Calculated properties

formula	space group	theory	result	measured
Sc2Ga4O9	P-3c1	HSE06 hybrid DFT	theoretical minimum direct band gap 5.67 eV; theoretical electronic band gap E_g with SOC included 5.53 eV	-
InAlSe2	I4/mcm	HSE06 hybrid DFT	theoretical minimum direct band gap 0.32 eV; theoretical electronic band gap E_g with SOC included 0.10 eV	-
Al2Te3 (aluminum telluride)	P6_1	HSE06 hybrid DFT	theoretical minimum direct band gap 2.24 eV	Al2Te3 (hexagonal, P63mc): band gap 2.3 eV
PbSi2O5	Pnma	r2SCAN meta-GGA	theoretical minimum direct band gap 4.25 eV	-
rhombohedral BiAlO3	-	HSE06 hybrid DFT	theoretical minimum direct band gap 4.14 eV	-
MgZnO2	R-3m	HSE06 hybrid DFT	theoretical minimum direct band gap 4.84 eV	MgZnO2 (alloy, P63mc): band gap 4.5 eV (film)
PbHg6Al8Te20	P1	HSE06 hybrid DFT	theoretical minimum direct band gap 0.98 eV	-
PtCOI2	C2/c	HSE06 hybrid DFT	theoretical minimum direct band gap 2.62 eV; theoretical electronic band gap E_g with SOC included 2.42 eV	-
MgAl2Te2Se2	R-3m	HSE06+D3	theoretical minimum direct band gap 2.94 eV; theoretical electronic band gap E_g with SOC included 2.39 eV; ρ 4.43 g cm⁻³; energy relative to competing phases 3 meV atom⁻¹	-
GaGeH3CO3	P-31c	HSE06 hybrid DFT	theoretical minimum direct band gap 5.58 eV	-
BaSc2O4	Cmcm	PBE0	theoretical minimum direct band gap 4.99 eV; theoretical electronic band gap E_g with SOC included 4.94 eV; ρ 5.15 g cm⁻³; energy relative to competing phases 90 meV atom⁻¹	-
Cs2HgSnSe4	P-1	r2SCAN+rVV10	theoretical minimum direct band gap 2.01 eV	-
Sr4Bi6O19	I23	HSE06 hybrid DFT	theoretical minimum direct band gap 1.53 eV	-
Li2Mo3S4	P1	r2SCANh	theoretical minimum direct band gap 2.29 eV; theoretical electronic band gap E_g with SOC included 2.17 eV; ρ 4.84 g cm⁻³; energy relative to competing phases -22 meV atom⁻¹	-
Li4Cd2P2Se	P-3m1	HSE06 hybrid DFT	theoretical minimum direct band gap 2.07 eV	-
Li18Cd11Sn10S38	P1	HSE06 hybrid DFT	theoretical minimum direct band gap 2.80 eV; theoretical electronic band gap E_g with SOC included 2.73 eV	-